First-principles data

Ni<sub>2</sub>CuAl [No. 139] was studied in r2SCAN meta-GGA, where its unit cell dimension a equals 3.734 Å, its c-axis lattice parameter equals 6.456 Å, its mass per unit volume equals 7.673 g/cm^3, its ⟨d<sub>NN</sub>⟩ equals 2.468 Å, its shortest Al nearest-neighbour distance equals 2.468 Å and its distance from Al to its farthest first-shell neighbor equals 2.640 Å.

Experimentally, TaAl3 (I4/mmm) has a = 3.842, c = 8.553 Å (diffraction) and a density of 6.92 g/cm³ (X-ray density). Within r2SCAN meta-GGA, D022 tantalum trialuminide is found to have a unit cell dimension a of 3.836 Å, a c-axis lattice parameter of 8.504 Å, a mass per unit volume of 6.951 g/cm^3, a ⟨d<sub>NN</sub>⟩ of 2.712 Å, a shortest Al nearest-neighbour distance of 2.712 Å and a distance from Al to its farthest first-shell neighbor of 2.863 Å.

Within r2SCAN meta-GGA, CdSnPAs [No. 24] (+2% biaxial strain parallel to (100)) is found to have a unit cell dimension a of 5.860 Å, a unit cell dimension b of 6.183 Å, a c-axis lattice parameter of 12.06 Å, a mass per unit volume of 5.121 g/cm^3, a ⟨d<sub>NN</sub>⟩ of 2.582 Å and a shortest P nearest-neighbour distance of 2.553 Å.

ZnSnAsSb [No. 9] was studied in r2SCAN meta-GGA, where its unit cell dimension a equals 8.616 Å, its unit cell dimension b equals 8.617 Å, its c-axis lattice parameter equals 7.453 Å, its mass per unit volume equals 5.591 g/cm^3, its ⟨d<sub>NN</sub>⟩ equals 2.555 Å and its cell angle beta (conventional cell) equals 125.2 deg.

Within r2SCAN meta-GGA, Au3Cu5 [Cmmm] (-1.2% biaxial strain in the (001) plane) is found to have a unit cell dimension a of 7.385 Å, a unit cell dimension b of 7.629 Å, a c-axis lattice parameter of 3.898 Å, a mass per unit volume of 13.74 g/cm^3, a ⟨d<sub>NN</sub>⟩ of 2.620 Å and a shortest Cu nearest-neighbour distance of 2.587 Å.

Within r2SCAN meta-GGA, Al<sub>3</sub>N<sub>2</sub>P [No. 44] (+0.8% biaxial strain parallel to (001)) is found to have a unit cell dimension a of 3.349 Å, a unit cell dimension b of 10.16 Å, a c-axis lattice parameter of 4.639 Å, a mass per unit volume of 2.944 g/cm^3, a ⟨d<sub>NN</sub>⟩ of 1.974 Å and a shortest Al nearest-neighbour distance of 1.908 Å.

Au<sub>2</sub>AgZn [No. 123] was studied in r2SCAN meta-GGA, where its unit cell dimension a equals 3.017 Å, its c-axis lattice parameter equals 7.253 Å, its mass per unit volume equals 14.27 g/cm^3, its ⟨d<sub>NN</sub>⟩ equals 2.748 Å, its shortest Ag nearest-neighbour distance equals 2.911 Å and its distance from Ag to its farthest first-shell neighbor equals 3.017 Å.

Within HSE06 hybrid DFT, HfTi<sub>2</sub>GeO<sub>8</sub> [No. 10] is found to have a unit cell dimension a of 4.579 Å, a unit cell dimension b of 3.005 Å, a c-axis lattice parameter of 9.209 Å, a mass per unit volume of 6.222 g/cm^3, a ⟨d<sub>NN</sub>⟩ of 1.936 Å and a cell angle beta (conventional cell) of 90.26 deg.

Within r2SCAN meta-GGA, Hg<sub>2</sub>ZnSeTe<sub>2</sub> [No. 8] is found to have a unit cell dimension a of 14.66 Å, a unit cell dimension b of 4.444 Å, a c-axis lattice parameter of 6.295 Å, a mass per unit volume of 7.158 g/cm^3, a ⟨d<sub>NN</sub>⟩ of 2.600 Å and a cell angle beta (conventional cell) of 115.1 deg.

Within r2SCAN meta-GGA, GaAl<sub>2</sub>P<sub>3</sub> [No. 119] (P = 2 GPa) is found to have a unit cell dimension a of 3.839 Å, a c-axis lattice parameter of 16.27 Å, a mass per unit volume of 3.001 g/cm^3, a ⟨d<sub>NN</sub>⟩ of 2.349 Å, a shortest P nearest-neighbour distance of 2.348 Å and a distance from P to its farthest first-shell neighbor of 2.352 Å.

Te<sub>2</sub>Se [No. 160] (+2.4% biaxial strain parallel to (0001)) was studied in r2SCAN+D3(BJ), where its unit cell dimension a equals 4.161 Å, its c-axis lattice parameter equals 18.98 Å, its mass per unit volume equals 5.851 g/cm^3, its ⟨d<sub>NN</sub>⟩ equals 2.915 Å, its shortest Te nearest-neighbour distance equals 2.862 Å and its distance from Te to its farthest first-shell neighbor equals 3.021 Å.

In experiments on Cu2CdSiS4 (Pmn21), a = 7.609, b = 6.481, c = 6.249 Å (single crystal, 296 K, single-crystal XRD, on the paper's own axes) and the density is 4.258 g/cm³ (wurtz-stannite, 300 K, X-ray). wurtz-stannite Cu<sub>2</sub>CdSiS<sub>4</sub> was studied in r2SCAN meta-GGA, where its unit cell dimension a equals 7.611 Å, its unit cell dimension b equals 6.440 Å, its c-axis lattice parameter equals 6.239 Å, its mass per unit volume equals 4.299 g/cm^3, its ⟨d<sub>NN</sub>⟩ equals 2.231 Å and its shortest Cd nearest-neighbour distance equals 2.537 Å.

In experiments on unstrained WS2 (2H, P63/mmc), a = 3.154 Å. In experiments on unstrained WS2 (hexagonal, P63/mmc), the density is 7.5 g/cm³ (298 K). tungstenite (tungsten disulfide) [No. 194] (+2% biaxial strain parallel to (0001)) was studied in r2SCAN+D3(BJ), where its unit cell dimension a equals 3.232 Å, its c-axis lattice parameter equals 12.31 Å, its mass per unit volume equals 7.395 g/cm^3, its ⟨d<sub>NN</sub>⟩ equals 2.420 Å, its shortest W nearest-neighbour distance equals 2.420 Å and its distance from W to its farthest first-shell neighbor equals 2.420 Å.

In the lab, BiBr3 (P21/c) shows a density of 5720 kg/m³ (298 K). Within r2SCAN+rVV10, BiBr<sub>3</sub> (bismuth bromide) [No. 12] is found to have a unit cell dimension a of 7.132 Å, a unit cell dimension b of 12.35 Å, a c-axis lattice parameter of 6.825 Å, a mass per unit volume of 5.282 g/cm^3, a ⟨d<sub>NN</sub>⟩ of 2.873 Å and a cell angle beta (conventional cell) of 110.2 deg.

Within r2SCAN+rVV10, ZrHfS<sub>3</sub>Te [No. 156] (+1% biaxial strain parallel to (0001)) is found to have a unit cell dimension a of 3.762 Å, a c-axis lattice parameter of 12.36 Å, a mass per unit volume of 5.409 g/cm^3, a ⟨d<sub>NN</sub>⟩ of 2.617 Å, a shortest Zr nearest-neighbour distance of 2.541 Å and a distance from Zr to its farthest first-shell neighbor of 2.541 Å.

Ba<sub>4</sub>AgZn [No. 123] was studied in r2SCAN meta-GGA, where its unit cell dimension a equals 4.148 Å, its c-axis lattice parameter equals 15.34 Å, its mass per unit volume equals 4.544 g/cm^3 and its ⟨d<sub>NN</sub>⟩ equals 3.508 Å.

CsAlSe<sub>3</sub> [No. 9] (-0.8% biaxial strain parallel to (001)) was studied in HSE06 hybrid DFT (remark: doubtful: two programs disagree under PBEsol), where its unit cell dimension a equals 8.296 Å, its c-axis lattice parameter equals 6.804 Å, its shortest Cs nearest-neighbour distance equals 3.704 Å and its distance from Cs to its farthest first-shell neighbor equals 4.029 Å.

Zn<sub>3</sub>CdO<sub>2</sub>S<sub>2</sub> [No. 5] (+3% biaxial strain parallel to (001)) was studied in r2SCAN meta-GGA, where its unit cell dimension a equals 11.47 Å, its unit cell dimension b equals 5.203 Å, its c-axis lattice parameter equals 4.943 Å, its mass per unit volume equals 5.034 g/cm^3, its ⟨d<sub>NN</sub>⟩ equals 2.118 Å and its shortest Cd nearest-neighbour distance equals 2.227 Å.

Au<sub>3</sub>Sn<sub>6</sub>BiSb<sub>2</sub> [No. 12] was studied in r2SCAN meta-GGA, where its unit cell dimension a equals 7.356 Å, its unit cell dimension b equals 12.73 Å, its c-axis lattice parameter equals 7.123 Å, its mass per unit volume equals 9.312 g/cm^3, its ⟨d<sub>NN</sub>⟩ equals 2.886 Å and its cell angle beta (conventional cell) equals 110.1 deg.

Cd2HgZn3S6 [P3m1] was studied in HSE06 hybrid DFT, where its unit cell dimension a equals 3.991 Å, its c-axis lattice parameter equals 19.75 Å, its mass per unit volume equals 4.960 g/cm^3 and its ⟨d<sub>NN</sub>⟩ equals 2.409 Å.

Ba<sub>3</sub>SrNb<sub>2</sub>O<sub>9</sub> [No. 164] was studied in r2SCAN meta-GGA, where its unit cell dimension a equals 5.958 Å, its c-axis lattice parameter equals 7.644 Å, its mass per unit volume equals 5.860 g/cm^3, its ⟨d<sub>NN</sub>⟩ equals 2.173 Å, its shortest Sr nearest-neighbour distance equals 2.394 Å and its distance from Sr to its farthest first-shell neighbor equals 2.394 Å.

Sn<sub>2</sub>Si<sub>3</sub>C<sub>3</sub> [No. 6] (-0.5% biaxial strain parallel to (100)) was studied in r2SCAN meta-GGA, where its unit cell dimension a equals 5.036 Å, its unit cell dimension b equals 3.125 Å, its c-axis lattice parameter equals 7.643 Å, its mass per unit volume equals 4.952 g/cm^3, its ⟨d<sub>NN</sub>⟩ equals 1.958 Å and its shortest Sn nearest-neighbour distance equals 2.332 Å.

In the lab, ZnSe (F-43m) at ambient pressure shows a = 5.67 Å (298 K). In the lab, ZnSe (stilleite, cubic, F-43m) at ambient pressure shows a density of 5.263 g/cm³ (298 K, X-ray cell volume). ZnSe (zinc selenide) (P = 2 GPa) was studied in r2SCAN meta-GGA, where its unit cell dimension a equals 5.611 Å, its mass per unit volume equals 5.426 g/cm^3, its ⟨d<sub>NN</sub>⟩ equals 2.430 Å, its shortest Se nearest-neighbour distance equals 2.430 Å, its distance from Se to its farthest first-shell neighbor equals 2.430 Å and its relative volume change equals -2.828 %.

Within r2SCAN meta-GGA, RbGaSbH [P3m1] is found to have a unit cell dimension a of 4.395 Å, a c-axis lattice parameter of 6.304 Å, a mass per unit volume of 4.376 g/cm^3 and a ⟨d<sub>NN</sub>⟩ of 2.167 Å.